Experiment gives BiTaO4 (Pnna) a volume of 13.72 Å³/atom (diffraction). According to MACE-MPA-0 (machine-learned potential), tetragonal bismuth tantalate (I4₁/a) has a volume per atom of 13.6 A^3/atom.
According to PBEsol, tetragonal N11 Si6 Y3 (P4bm) (-0.75% biaxial strain in the (110) plane) has a volume per atom of 11.7 A^3/atom.
According to PBEsol, orthorhombic Hf1 Nb2 O9 Pb3 (Cmmm) (-2.4% biaxial strain in the (001) plane) has a volume per atom of 13.0 A^3/atom.
Experimentally, TiRu (Pm-3m) has a volume of 14.42 Å³/atom (diffraction). According to r²SCAN, B2 TiRu (Pm-3m) has a volume per atom of 14.5 A^3/atom.
In experiments on LaPd3B (Pm-3m) at ambient pressure, the volume is 15.13 Å³/atom (diffraction). At the r²SCAN level, LaPd3B (Pm-3m) (at 8 GPa) shows a volume per atom of 16.1 A^3/atom.
According to vdW-DF-cx, monoclinic O4 V1 W1 (P2₁/c) (no spin) has a volume per atom of 10.4 A^3/atom.
At the PBE level, SnSi2O6 (C222) (at 2.5 GPa) shows a volume per atom of 16.1 A^3/atom.
At the PBEsol+D3(BJ) level, orthorhombic Al1 As3 Ga2 (Imm2) (+0.8% uniaxial strain along [010]) shows a volume per atom of 22.2 A^3/atom.
Experimentally, unstrained ZnTe (P63mc) has a volume of 27.59 Å³/atom (diffraction). At the bond-order (force field) level, wurtzite ZnTe (P63mc) (+2.4% biaxial strain in the (0001) plane) shows a volume per atom of 28.2 A^3/atom.
At the PET-MAD-S 1.6 (machine-learned potential) level, rhombohedral Mo1 O6 Ta3 (R3) shows a volume per atom of 11.3 A^3/atom.
At the PBE+D3(BJ) level, rhombohedral Be1 Ge1 S3 (R3m) shows a volume per atom of 18.6 A^3/atom.
Experiment gives TiSe2 (P-3m1) at ambient pressure a volume of 21.60 Å³/atom (diffraction). At the optB88-vdW level, 1T-titanium diselenide (at 3 GPa) shows a volume per atom of 21.2 A^3/atom.
In experiments on TaAl3 (I4/mmm), the volume is 15.75 Å³/atom (293 K, diffraction). At the PET-MAD-S 1.6 (machine-learned potential) level, D022 tantalum trialuminide shows a volume per atom of 15.6 A^3/atom.
According to rigid-ion Morse (force field), monoclinic Ge1 O8 Si2 Sn1 (P2/m) (+1% uniaxial strain along [010]) has a volume per atom of 9.5 A^3/atom.
At the revPBE level, B2 AlPd (Pm-3m) shows a volume per atom of 14.8 A^3/atom.
According to PBEsol, orthorhombic ordered TiGa₀.₅Al₀.₅ (Pmmm) (+2% biaxial strain in the (001) plane) has a volume per atom of 15.8 A^3/atom.
At the PET-OMat-S (machine-learned potential) level, Pt2PdNiSi4 (Pm) (+1% uniaxial strain along [001]) shows a volume per atom of 14.5 A^3/atom.
At the SevenNet-0 (machine-learned potential) level, cubic Fe13 Si3 (Pm-3m) shows a volume per atom of 11.2 A^3/atom.
At the MACE-MPA-0 (machine-learned potential) level, rhombohedral Cd1 O6 Si2 Zn1 (R3) shows a volume per atom of 10.7 A^3/atom.
According to SevenNet-0 (machine-learned potential), BaSrMnWO6 (F-43m) (at 16 GPa) has a volume per atom of 12.7 A^3/atom.
Experimentally, SiO2 (P41212) at ambient pressure has a volume of 14.35 Å³/atom (diffraction). According to PBE, tetragonal silica (P4₁2₁2) (at 5 GPa) has a volume per atom of 12.4 A^3/atom.
According to GFN1-xTB (tight binding), Al2PAs (R3m) (+1% biaxial strain in the (0001) plane) has a volume per atom of 21.8 A^3/atom.
At the MACE-MPA-0 (machine-learned potential) level, orthorhombic Au3 Co3 Sn2 (Amm2) (-3% uniaxial strain along [100]) shows a volume per atom of 17.2 A^3/atom.
According to PBEsol, orthorhombic Al2 In1 N4 Y1 (Pmmm) has a volume per atom of 11.3 A^3/atom.